Calculated properties

Q: What does rVV10 give for pyrite-type NiS2 (Pa-3)?
A: The rigidity modulus μ of the isotropic aggregate is 48.3 GPa, the isotropic Young's modulus is 123 GPa, the polycrystalline Poisson's ratio ν is 0.276, the second-order elastic constant C11 is 147 GPa, the second-order elastic constant C12 is 64.0 GPa and the second-order elastic constant C13 is 64.0 GPa.

Task: estimate the optB88-vdW result for tungsten tetraboride (#194).
Answer: rigidity modulus μ of the isotropic aggregate 197 GPa, isotropic Young's modulus 482 GPa, polycrystalline Poisson's ratio ν 0.222, second-order elastic constant C11 541 GPa, second-order elastic constant C12 116 GPa and second-order elastic constant C13 103 GPa

Task: estimate the HSE06+D3 result for helvine (Mn₄Be₃Si₃O₁₂S) (remark: D3 may have made this false).
Answer: rigidity modulus μ of the isotropic aggregate 47.2 GPa, isotropic Young's modulus 126 GPa, polycrystalline Poisson's ratio ν 0.336, second-order elastic constant C11 178 GPa, second-order elastic constant C12 104 GPa and second-order elastic constant C13 104 GPa

As measured, FeSi (P213) has a shear modulus of 116.5 GPa (ultrasonic interferometry with synchrotron X-rays), a Young's modulus of 310 GPa, a C11 of 316.7 GPa (single crystal, 300 K) and a C12 of 113 GPa (single crystal, 300 K).
Task: estimate the vdW-DF-cx result for naquite (iron monosilicide).
Answer: rigidity modulus μ of the isotropic aggregate 150 GPa, isotropic Young's modulus 369 GPa, polycrystalline Poisson's ratio ν 0.233, second-order elastic constant C11 408 GPa, second-order elastic constant C12 142 GPa and second-order elastic constant C13 142 GPa